[DFT (r2SCAN)] TlIO4 in I41/a, at 300 K: 50% thermal conductivity accumulation frequency = 26 1/cm, 90% thermal conductivity accumulation frequency = 117 1/cm
[hybrid DFT (HSE06)] Sn3PO4F3 in R3: ε_∞ = 3.27, real part of the refractive index = 1.81, optical birefringence = 0.005, R (below E_g) = 0.083, electronic polarizability α_e = 19.7 Å³ per formula unit [observed: size of the birefringence = 0.027 (at 546 nm, polarizing microscope with Berek compensator)]
[r2SCAN+U and HSE06] Bi12CoO20 in I23: elastic stiffness constant C11 = 127 GPa, elastic stiffness constant C12 = 29.6 GPa, elastic stiffness constant C44 = 23.6 GPa
[r2SCAN+SOC] HfCu2SeS2 in C2/m (remark: The undoped crystal's own electrons and holes change the coefficient by 10 μV/K or more up to 10¹⁹ per cm³ at 900 K, and the second set's often at heavier doping and lower temperature too. Those values hang on the gap, and on giving electrons and holes the same relaxation time. r2SCAN usually makes a gap too narrow. HSE06 gives these bands a gap of 1.48 eV): 600 K intrinsic carrier concentration = 1.6e+16 cm^-3, 900 K intrinsic carrier concentration = 6.9e+17 cm^-3
[DFT (r2SCAN)] AuAgF6 in R-3: nearest-neighbour bond length d(Au–F) = 1.96 Å, nearest-neighbour bond length d(Ag–F) = 2.22 Å
[DFT (r2SCAN)] HfSe2O6 in P21/c, at 300 K: phonon thermal conductivity along the a axis = 1.5 W/m-K, κ_lat (b axis) = 1.1 W/m-K, κ_L along c = 0.85 W/m-K
[DFT (r2SCAN)] BeCN2 in I-42d: vibrational free energy F_vib at T = 50 K = 130 meV/atom, vibrational free energy F_vib at T = 100 K = 129 meV/atom, vibrational free energy F_vib at T = 200 K = 126 meV/atom, vibrational free energy F_vib at T = 298 K = 117 meV/atom, vibrational free energy F_vib at T = 600 K = 66 meV/atom, vibrational free energy F_vib at T = 1000 K = -49 meV/atom
[r2SCAN+U] MnNiP2O7 in C2: average phonon frequency of the Ni atoms = 208 1/cm, average phonon frequency of the Mn atoms = 178 1/cm, average phonon frequency of the P atoms = 643 1/cm, average phonon frequency of the O atoms = 523 1/cm
[HSE06+SOC] Al2MgSi2 in P-3m1, mobile holes (h⁺): thermoelectric power at 900 K and a carrier density of 1e+18 cm⁻³ = -40 μV/K, thermoelectric power at 900 K and a carrier density of 1e+19 cm⁻³ = -40 μV/K, thermoelectric power at 900 K and a carrier density of 1e+20 cm⁻³ = -31 μV/K, thermoelectric power at 900 K and a carrier density of 1e+21 cm⁻³ = 44 μV/K
[DFT (r2SCAN)] TiCrZnS4 in Imma, at 600 K: median mean free path (MFP) of heat-conducting phonons = 73 nm, v_median of heat-carrying phonons = 3.2 km/s, κ-weighted median phonon relaxation time = 20 ps
[r2SCAN+SOC] chalcopyrite GaAgS2, mobile holes (h⁺): thermoelectric power at 600 K and a carrier density of 1e+18 cm⁻³ = 716 μV/K, thermoelectric power at 600 K and a carrier density of 1e+19 cm⁻³ = 518 μV/K, thermoelectric power at 600 K and a carrier density of 1e+20 cm⁻³ = 327 μV/K, thermoelectric power at 600 K and a carrier density of 1e+21 cm⁻³ = 158 μV/K
[DFT (r2SCAN)] CrB-type AlHf: superconducting gap Δ = 0.065 meV, λ_L = 49 nm, coherence length = 1300 nm, Sommerfeld constant γ including the electron-phonon factor (1 + λ) = 3.5 mJ/(K² mol of formula units), N(E_F) for both spins = 0.51 per eV per atom, Drude plasma energy = 4.8 eV
[HSE06+SOC] Mg2Ba3Sb4 in C2/m: 300 K conductivity-to-relaxation-time ratio (undoped) = 4.0 ×10¹⁸ per Ω m s, 600 K conductivity-to-relaxation-time ratio (undoped) = 7.3 ×10¹⁸ per Ω m s, 900 K conductivity-to-relaxation-time ratio (undoped) = 10 ×10¹⁸ per Ω m s
[DFT (r2SCAN)] GaHf3C2 in P63/mmc: Fermi-level DOS including spin-orbit effects = 0.20 per eV per atom
[hybrid DFT (HSE06)] Cr4GaCuSe8 in F-43m: ε_∞ = 9.95, real part of the refractive index = 3.15, optical birefringence = 0.000, R (below E_g) = 0.269, electronic polarizability α_e = 51.7 Å³ per formula unit
[DFT (r2SCAN)] ordered Ga0.875Al0.125P in F-43m: highest phonon frequency ω_max = 463 1/cm, frequency of the uppermost LO branch as q → 0 = 449 1/cm, centroid of the phonon DOS = 258 1/cm, Debye temperature θ_D from the average phonon frequency = 496 K, widest phononic band gap = 48 1/cm, ZPVE = 48.0 meV/atom
[r2SCAN+SOC] Sr6CuC2N7 in P21/c, mobile holes (h⁺) (remark: The undoped crystal's own electrons and holes change the coefficient by 10 μV/K or more up to 10¹⁸ per cm³ at 900 K, and the second set's often at heavier doping and lower temperature too. Those values hang on the gap, and on giving electrons and holes the same relaxation time. r2SCAN usually makes a gap too narrow. HSE06 gives these bands a gap of 2.31 eV; The holes are so heavy that they may hop rather than move in bands, which the calculation assumes): thermoelectric power at 300 K and a carrier density of 1e+18 cm⁻³ = 771 μV/K, thermoelectric power at 300 K and a carrier density of 1e+19 cm⁻³ = 572 μV/K, thermoelectric power at 300 K and a carrier density of 1e+20 cm⁻³ = 373 μV/K, thermoelectric power at 300 K and a carrier density of 1e+21 cm⁻³ = 170 μV/K
[DFT (r2SCAN)] α-W2YKO8, at 300 K: phonon frequency below which 50% of the heat is carried for a grain size of 100 nm = 65 1/cm, phonon frequency below which 90% of the heat is carried for a grain size of 100 nm = 344 1/cm
[DFT (r2SCAN)] Ag2S in Cmcm: frequency of the most intense IR-active phonon = 250 1/cm, maximum IR mode intensity = 128 km/mol, total intensity of the IR-active modes = 350 km/mol, frequency of the highest polar LO mode = 302 1/cm
[r2SCAN+SOC] C4H5AgN2 in P21/c, holes: thermoelectric power at 600 K and a carrier density of 1e+18 cm⁻³ = 740 μV/K, thermoelectric power at 600 K and a carrier density of 1e+19 cm⁻³ = 542 μV/K, thermoelectric power at 600 K and a carrier density of 1e+20 cm⁻³ = 344 μV/K, thermoelectric power at 600 K and a carrier density of 1e+21 cm⁻³ = 149 μV/K
[DFT (r2SCAN)] InPd2Y2 in P4/mbm: temperature coefficient of resistivity at 300 K = 0.35 % per K, volume resistivity at 77 K = 7.8 μΩ·cm, 8 nm wire resistivity at 300 K along the best of three axes = 39 μΩ·cm, current-weighted electron mean free path at 300 K = 6.1 nm, τ_Drude (300 K) = 10 fs, Wiedemann–Franz electronic thermal conductivity at 300 K = 19 W/m-K
[r2SCAN+rVV10] Cd2SrSb2 in P-3m1, at 300 K: lattice contribution to the thermal conductivity = 2.6 W/m-K, lattice thermal conductivity κ_pure of isotopically pure material = 2.7 W/m-K, lattice thermal conductivity at a grain size of 100 nm = 1.6 W/m-K, lattice thermal diffusivity α_L = 2.0 mm²/s, constant-volume heat capacity = 1.34 MJ/(m³ K), heat-capacity-weighted anharmonic linewidth-to-frequency ratio in percent = 2.9 [observed: thermal conductivity = 2 W/(m K) (polycrystal, 300 K, less the electrons' part)]
[DFT (r2SCAN)] CoMoP2 in P63/mmc: phonon cutoff energy = 53 meV
[DFT (r2SCAN)] GaInO3 in R-3, at 300 K: lattice contribution to the thermal conductivity = 11 W/m-K, lattice thermal conductivity κ_pure of isotopically pure material = 11 W/m-K, lattice thermal conductivity at a grain size of 100 nm = 6.1 W/m-K, lattice thermal diffusivity α_L = 4.0 mm²/s, constant-volume heat capacity = 2.88 MJ/(m³ K), heat-capacity-weighted anharmonic linewidth-to-frequency ratio in percent = 2.1